formula, space group, expt., method, volume [Å³ per atom]
tetragonal Ti2MnFeRuCu, "P4mm, no. 99", -, r2SCAN, 13.6
hexagonal HfFeGe, "P-62m, no. 189", -, r2SCAN, 15.6
δ′-niobium nitride, -, volume 10.55 Å³/atom (diffraction), r2SCAN, 10.7
rhombohedral Tb6OsO12, "R-3, no. 148", -, r2SCAN, 13.7
rhombohedral In2IrO5, "R-3m, no. 166", -, r2SCAN, 13.1
triclinic Nb2VO5, "P1, no. 1", -, r²SCAN+U, 11.6
tetragonal Mg2Rh5AlB2, "P4/mbm, no. 127", -, r2SCAN, 12.6
monoclinic Pt3AgO, "P2/m, no. 10", -, r2SCAN, 14.6
tetragonal Ni6GeSi, "P4/mmm, no. 123", -, r2SCAN, 10.7
monoclinic FeZrO4, "P21/c, no. 14", -, r²SCAN+U, 11.0
tetragonal ZrTiCu2Al2, "I-42d, no. 122", -, r2SCAN, 17.1
tetragonal Ag3GaSnO5, "I4mm, no. 107", -, r²SCAN+rVV10, 13.5
Cu3As2, P2/m, -, r²SCAN+rVV10, 15.8
orthorhombic TiMnH, "Pmma, no. 51", -, r2SCAN, 10.6
hexagonal AlTi3N5, "P63/mmc, no. 194", -, r2SCAN, 10.9
monoclinic Sc2SnSe5, "C2/m, no. 12", -, r²SCAN+rVV10, 25.1